According to DFT-r2SCAN, MoMn$_{2}$Pt in No. 123 (on the lattice of CrMn2Pt) (remark: doubtful: a control may not isolate what it is meant to, or may not be quite as described) has a lowest optical phonon at the zone centre (negative if imaginary) of 89.64 cm⁻¹.
According to DFT-PBEsol, MgSc$_{2}$Hf in No. 123 has an elastic constant C13 of 47.33 GPa, an elastic constant C33 of 85.09 GPa, an elastic constant C44 of 58.16 GPa, a Poisson's ratio (Hill average) of 0.254, a longitudinal speed of sound in a polycrystal of 4.525 km/s and a transverse speed of sound in a polycrystal of 2.597 km/s.
According to DFT-r2SCAN, BaZn$_{2}$PtAu in No. 107 has a density of 10.03 g/cm³, a mean distance to the nearest neighbour of 2.750 Å, a lattice constant a of 4.412 Å, a lattice constant c of 11.23 Å and a mean distance from the Zn site to its 8 nearest neighbours of 2.867 Å.
At the DFT-r2SCAN level, BaSr$_{3}$O$_{4}$ in No. 221 shows a lattice constant a of 5.272 Å, a density of 5.261 g/cm³, a mean distance to the nearest neighbour of 2.636 Å and a mean distance from Sr to its 6 nearest neighbours of 2.636 Å.
According to r2SCAN+D3(BJ)-ATM+SOC, Y$_{2}$Ag$_{3}$ in No. 139 has a volume of 22 Å³/atom.
According to DFT-PBEsol, Cs$_{4}$GaBr$_{5}$ in No. 79 (remark: without LO-TO splitting) has a highest zone-center phonon of 132 cm-1.
According to DFT-PBEsol, ilmenite-type zinc metagermanate in No. 148 (remark: without LO-TO splitting) has a highest zone-center phonon of 676 cm-1.
According to DFT-PBEsol, LaC$_{8}$ in No. 191 (remark: without LO-TO splitting) has a highest zone-center phonon of 1517 cm-1.
According to EAM (force field), Ti$_{2}$CuAl$_{3}$ in No. 166 (+2.25% biaxial strain in the (11-20) plane, other dimensions held) (remark: doubtful: it relaxed to a cell whose proportions differ from the given one's by over 8%; without LO-TO splitting) has a highest zone-center phonon of 413 cm-1.
At the HSE06+D3 level, oxygen in No. 136 shows a largest spin moment on one atom of 0.830 μB.
According to PET-OMat-S (machine-learned potential), TlSrSCl in R3m has a formation energy of -1.7 eV/atom.
At the r2SCAN+rVV10 level, AgNi$_{3}$AuSn in No. 160 shows a formation energy of 0.1 eV/atom.
According to DFT-PBEsol, Sc$_{2}$ZnAl$_{3}$ in No. 166 (remark: doubtful) has a Drude plasma energy (in the basal plane) of 4.151 eV.
According to SevenNet-0 (machine-learned potential), MgIrZn$_{2}$ in No. 123 has a volume of 15 Å³/atom.
At the r2SCAN+SOC level, face-centered cubic platinum shows a density of states within about 0.2 eV of the Fermi level of 1.592 states/eV per atom, a mean Fermi velocity of 4.078 10⁵ m/s, a Drude plasma energy (mean over directions) of 7.567 eV and a resistivity times mean free path, ρλ (mean over directions) of 4.355 10⁻¹⁶ Ω m². In experiments on it, the plasma energy is 5.15 eV (Drude fit by eye to infrared optical constants).
At the HSEsol level, CaPtNiGa$_{2}$ in No. 119 shows a volume of 17 Å³/atom.
According to DFT-HSE06, ScAgGa in P-6m2 has a lowest optical phonon at the zone centre (negative if imaginary) of 93.27 cm⁻¹.
According to DFT-PBEsol, KNaSn$_{2}$Br$_{6}$ in No. 146 has a hole mass (harmonic mean over directions) of 0.318 m_e, a shear modulus (Hill average) of 4.02 GPa, a Young's modulus (Hill average) of 11.24 GPa, an elastic constant C11 of 22.49 GPa, an elastic constant C12 of 16.91 GPa and an elastic constant C13 of 16.40 GPa.
At the DFT-PBEsol level, PrIrPt in No. 74 (-3% uniaxial strain along [100]) (remark: doubtful) shows a magnetic moment of 0.7 μB/atom.
At the DFT-r2SCAN level, Rb$_{2}$PdF$_{6}$ in No. 164 (on the lattice of K2PdF6) (remark: without LO-TO splitting) shows a highest zone-center phonon of 605 cm-1.
At the DFT-PBEsol level, NiCu$_{2}$Zn$_{3}$ in No. 123 shows a lowest optical phonon at the zone centre (negative if imaginary) of 95.59 cm⁻¹, a resistivity from phonons at 300 K (in the basal plane) of 5.681 μΩ cm, a resistivity from phonons at 300 K (along c) of 4.186 μΩ cm, an electron-phonon coupling constant λ of 0.217 and an electrons' mean free path at 300 K of 18.13 nm.
According to DFT-PBEsol, MgRh$_{2}$NiC in No. 123 (-0.8% biaxial strain in the (110) plane) (remark: without LO-TO splitting) has a highest zone-center phonon of 596 cm-1.
At the DFT-PBEsol level, Rb$_{2}$Cs$_{2}$ThO$_{4}$ in No. 12 shows an electron effective mass of 0.49 m_e.
At the DFT-r2SCAN level, CuInAu$_{2}$Sn$_{2}$ in No. 160 shows a volume of 22 Å³/atom.